UAl3 (Pm-3m): theory against experiment

Density. Calculations give 6.79 g/cm³ with GGA-PBE, 7.023 g/cm³ with GGA-PBEsol and 6.72 g/cm³ with r²SCAN. In the lab it is 6.7 g/cm³ (AuCu3 type, X-ray density).

Volume. Calculations give 18.31 Å³/atom with LDA, 19.13 Å³/atom with vdW-DF-cx, 19.6 Å³/atom with PET-OMATPES (a learned potential that was trained on r²SCAN), at its own relaxed structure and not DFT's, 18.48 Å³/atom with revPBE+D3, 19.36 Å³/atom with PET-OMat (a learned potential that was trained on PBE), at its own relaxed structure and not DFT's, 19.73 Å³/atom with HSE, 19.36 Å³/atom with rev-vdW-DF2, 19.71 Å³/atom with r²SCAN, 19.71 Å³/atom with PBE0, 19.5 Å³/atom with GGA-PBE, 18.83 Å³/atom with GGA-PBEsol, 19.04 Å³/atom with revTPSS, 18.73 Å³/atom with HSE06+D3 and 19.28 Å³/atom with vdW-DF3-opt2. Measurements give 19.23 Å³/atom (diffraction).

Debye temperature. Calculations give 289 K with SevenNet-0 (machine-learned potential), 389 K with r²SCAN and 390 K with GGA-PBEsol. Experiment gives 378 K (calorimetric, compacted powder, from low-temperature T^3 term, adiabatic calorimetry).